First-principles data

Crystal & Symmetry & Case & Theory & Atomic volume [Å³ per atom] & observed \\
\hline
Ba2SrCaTe4 & Cmmm & - & PBEsol+D3(BJ)-ATM & 36.5 & - \\
Cu5Sn & C2 & - & PET-OMAD-S (machine-learned potential) & 13.0 & - \\
Mn2AuC & C2/m & - & PET-OMat-S (machine-learned potential) & 12.0 & - \\
ordered Ca5Mg0.5Cd0.5 & I4/mmm & - & DFT (r2SCAN) & 38.6 & - \\
Cu3NbSe2Te2 & Cmm2 & - & DFT (r2SCAN) & 24.6 & - \\
TiP2S6 & R3 & - & r²SCAN+D3(BJ) & 21.9 & TiP2S6 (Fdd2): volume = 24.13 Å³/atom (diffraction) \\
Ga4AlN2As3 & R3m & -0.5% biaxial strain in the (0001) plane & DFT (r2SCAN) & 17.8 & - \\
Ti3Au2Pb & P4/mmm & - & DFT (PBEsol) & 17.7 & - \\
Mg2Pd3Sb & P-3m1 & +2.4% biaxial strain in the (0001) plane & r²SCAN+SOC & 17.1 & - \\
MgHg5Se4Te2 & P31m & - & SevenNet-l3i5 (machine-learned potential) & 32.5 & - \\
Zr3CoAu5Al3 & Imm2 & - & hybrid DFT (HSE06) & 17.3 & - \\
ZrHfZn & I4mm & - & DFT (PBEsol) & 19.4 & - \\
SrPtGe3 & I4mm & +2.4% uniaxial strain along [001] & WC & 20.5 & - \\
La2PtAu & Amm2 & - & BEEF-vdW & 27.4 & - \\
Mg3PtZn3Ge2 & P-62m & - & DFT (r2SCAN) & 17.2 & - \\
NiB2 & Pmmn & - & DFT (r2SCAN) & 7.9 & - \\
In2SeI4 & I4/mmm & - & LAK & 45.1 & - \\
YSc3O8 & Cm & -0.8% biaxial strain in the (010) plane & DFT (PBEsol) & 10.9 & - \\
CdHg2Zn2Se5 & I-4m2 & +1% biaxial strain in the (001) plane & CAM-B3LYP & 27.0 & - \\
Ra2ZnTeO6 & Fm-3m & - & DFT (PBEsol) & 14.0 & - \\
Zr2TiN & Immm & - & DFT (PBEsol) & 16.5 & - \\
TaMoRu4Rh2 & P4/mmm & - & DFT-LDA & 13.8 & - \\
Ti3Ru & Fm-3m & - & DFT (r2SCAN) & 15.7 & - \\
NbPt2 & Immm & - & DFT (r2SCAN) & 15.8 & volume = 15.60 Å³/atom (diffraction) \\